Computed values

Calculations on rock-salt AgBr in Fm-3m with revPBE+D3 (remark: without LO-TO splitting) yield a highest zone-center phonon frequency of 94 cm⁻¹. As measured, AgBr (Fm-3m) has a highest zone-centre phonon of 79 cm⁻¹ (290 K, far-infrared reflection).

With SCAN, we obtain for perovskite NaOsO$_3$ an isotropic shear modulus of 101 GPa, an isotropic Young's modulus of 254 GPa, an isotropic Poisson's ratio of 0.261, an elastic constant C11 of 310 GPa, an elastic constant C12 of 83.5 GPa and an elastic constant C13 of 158 GPa.

Calculations on 1T-VSe$_2$ with PBE+U yield a net magnetic moment of 0.40 μB per atom.

Calculations on BaY$_2$ZnO$_5$ in Pnma, orthorhombic with HSEsol yield a theoretical band gap of 4.68 eV.

Calculations on UB2 in P6/mmm with r2SCAN+D3 yield a volume of 11.0 Å³ per atom. Measurements on UB2 (P6/mmm) find a volume of 11.28 Å³/atom (diffraction).

Calculations on Sn$_2$Ta$_2$O$_7$ in Fd$\bar{3}$m, cubic with r2SCANh yield a volume of 13.6 Å³ per atom. Experiment gives it a volume of 13.08 Å³/atom (diffraction).

With BEEF-vdW, we obtain for rocksalt MgO a lattice constant a of 4.275 Å. As measured, it has a = 4.2 Å (fcc).

Calculations on hexagonal ReB$_2$ with MACE-MPA-0 (a learned potential that was trained on PBE), at its own relaxed structure and not DFT's yield a volume of 9.3 Å³ per atom. Experimentally, it has a volume of 9.08 Å³/atom (diffraction).